Simulation summary

Task: estimate the GGA-PBE result for CsH2SbO4 [P2_1] ((001)-plane biaxial strain: -1.5%).
Answer: energy relative to the unstrained cell 1.116 meV/atom and mean in-plane stress, positive in tension -0.551 GPa

Q: What does r²SCAN give for HfGeO4 (hafnium germanate) [Cmmm]?
A: The bulk modulus is 238 GPa.
Experimentally, HfGeO4 (I41/a) has a bulk modulus of 242 GPa.

Task: estimate the r²SCAN result for CsKAgScCl6 [F-43m].
Answer: volume 28 Å³/atom

Task: estimate the GGA-PBEsol result for ordered Ga1.5Al1.5N2P [Cm] ((001)-plane biaxial strain: -1.2%).
Answer: volume 13 Å³/atom

Q: What does GGA-PBE give for ordered BaHf0.5Zr0.25Ti0.25O3 [I4mm] (uniaxial [100] strain of -0.5%)?
A: The lattice constant c is 8.363 Å, the density is 7.098 g/cm³, the mean distance to the nearest neighbour is 2.217 Å, the shortest distance from Ti to its first shell of neighbours is 1.919 Å, the longest distance from Ti to its first shell of neighbours is 2.137 Å and the mean transverse strain is 0.130 %.

Task: estimate the SevenNet-l3i5 (machine-learned potential) result for ScInAlN3 [C2/m].
Answer: energy of formation -0.8 eV/atom

Q: What does r2SCAN+D3(BJ) give for W2TiMoSe8 [Pmm2] (+2% biaxial strain in the (010) plane, other dimensions held)?
A: The mean distance to the nearest neighbour is 2.544 Å, the shortest distance from W to its first shell of neighbours is 2.534 Å and the longest distance from W to its first shell of neighbours is 2.550 Å.

Q: What does GGA-PBEsol give for Sc2AlGa3N6 [P2/m]?
A: The shear modulus (Hill average) is 133.3 GPa, the Young's modulus (Hill average) is 333.4 GPa, the Poisson's ratio (Hill average) is 0.250, the longitudinal speed of sound in a polycrystal is 8.359 km/s and the transverse speed of sound in a polycrystal is 4.824 km/s.

Task: estimate the B3LYP result for ScGaO3 [P6_3/mmc].
Answer: theoretical band gap 5.0 eV

Q: What does GLLB-SC give for 2H-copper indium oxide [P6_3/mmc]?
A: The theoretical smallest direct gap is 2.015 eV.

Task: estimate the r²SCAN result for SrAl2SnO6 [R32].
Answer: energy of formation -2.7 eV/atom

Q: What does MACE-MPA-0 (machine-learned potential) give for ordered Nb0.5Ta0.5C [R-3m]?
A: The energy of formation is -0.6 eV/atom.

Task: estimate the GGA-PBEsol result for Ga3Al5N8 [Cm] (-0.5% biaxial strain in the (001) plane).
Answer: mean electron mass 0.27 m_e

Task: estimate the GGA-PBEsol result for MgZnSSe [P3m1] (+2.4% biaxial strain in the (0001) plane).
Answer: static permittivity 9

Task: estimate the GGA-PBEsol result for TiNbGe2Si2 [F222].
Answer: energy of formation -0.5 eV/atom

Task: estimate the PBE+D3(BJ) result for SnZrGe2Se8 [Pmm2] (under an applied pressure of 2 GPa).
Answer: longest distance from Se to its first shell of neighbours 2.771 Å and change in volume -5.109 %

Q: What does GGA-PBE give for MnO2 (manganese dioxide) [P4_2nm]?
A: The lattice constant a is 4.440 Å, the lattice constant c is 2.868 Å, the density is 5.107 g/cm³ and the mean distance to the nearest neighbour is 1.869 Å.
As measured, MnO2 (phase not stated) has a density of 5.29 g/cm³ (298 K).

Q: What does PBE+D3 give for ordered Li4Si0.5Ge0.5O4 [Amm2] (uniaxial [010] strain of -0.5%)?
A: The theoretical smallest direct gap is 4.476 eV.

Q: What does GGA-PBE give for GaP [R-3m]?
A: The shear modulus (Hill average) is 50.01 GPa, the Young's modulus (Hill average) is 121.0 GPa, the energy relative to the wurtzite structure is 119.8 meV/atom, the Poisson's ratio (Hill average) is 0.210 and the Vickers hardness (empirical estimate) is 7.552 GPa.
Experimentally, GaP (F-43m) has a shear modulus of 56.5 GPa, a Young's modulus of 142 GPa and a Poisson's ratio of 0.305 (298 K). Experimentally, GaP (zincblende, F-43m) has a hardness of 9.22 GPa.

Task: estimate the GGA-PBEsol result for LiAlO2 (lithium metaaluminate) [I4_1/amd].
Answer: mean electron mass 0.45 m_e

Task: estimate the r²SCAN result for Zn2HgS2Se [Cm].
Answer: elastic Debye temperature 249.4 K

Q: What does rev-vdW-DF2 give for Ba2CoB6O12 [R-3] (remark: doubtful: it includes the strain energy of another functional's geometry)?
A: The energy of formation is -2.6 eV/atom.

Q: What does LDA (VWN) give for a nanosheet of Fe2PCl?
A: The net moment is 1.0 μB/atom.

Q: What does PBE0@PBE give for Ba2ZrPbO6 [P4/mmm] (-3% uniaxial strain along [001])?
A: The theoretical band gap is 2.9 eV.

Q: What does MACE-MPA-0+D3(BJ) (machine-learned potential) give for orthorhombic zinc monoantimonide [Pbca] (uniaxial [100] strain of +2%)?
A: The volume is 24 Å³/atom.
As measured, unstrained ZnSb (Pbca) has a volume of 24.41 Å³/atom (diffraction).

Q: What does revPBE give for Pb6Se5Te [P3m1]?
A: The hole mass (harmonic mean over directions) is 0.335 m_e.

Task: estimate the GGA-PBEsol result for 6H-SiC [P63mc].
Answer: mean electron mass 0.49 m_e
Experimentally, SiC (P63mc) has an electron mass of 0.61 m_e (6H).

Q: What does MACE-MPA-0 (machine-learned potential) give for MnCuCd2 [P4/mmm] ((001)-plane biaxial strain: -1.2%)?
A: The energy relative to the unstrained cell is 0.798 meV/atom and the mean in-plane stress, positive in tension is -0.595 GPa.

Q: What does optB86b-vdW give for a nanosheet of Sn2WCrS8 (+4.5% equibiaxial in-plane strain) (remark: doubtful)?
A: The work function is 4.1 eV.

Q: What does r²SCAN give for Zr3Al3C5 [P63/mmc] (at 3 GPa)?
A: The lattice constant a is 3.333 Å, the lattice constant c is 27.48 Å, the density is 5.208 g/cm³, the mean distance to the nearest neighbour is 2.133 Å, the shortest distance from Zr to its first shell of neighbours is 2.295 Å and the longest distance from Zr to its first shell of neighbours is 2.481 Å.
In the lab, Zr3Al3C5 (P63/mmc) at ambient pressure shows a = 3.347, c = 27.642 Å (powder, X-ray diffraction) and a density of 5.02 g/cm³ (ceramic).

Q: What does GW (G0W0@PBE) give for cubic ZrO2 [Fm-3m]?
A: The theoretical smallest direct gap is 5.263 eV.
Experimentally, ZrO2 (monoclinic, P21/c) has a smallest direct gap of 5.3 eV (electron energy loss spectroscopy).

Q: What does SevenNet-l3i5 (machine-learned potential) give for MnFeCo3Ni3 [P-4m2]?
A: The shear modulus (Hill average) is 87.00 GPa, the Young's modulus (Hill average) is 227.4 GPa, the elastic constant C11 is 259.4 GPa, the elastic constant C12 is 172.4 GPa, the elastic constant C13 is 164.1 GPa and the elastic constant C33 is 245.9 GPa.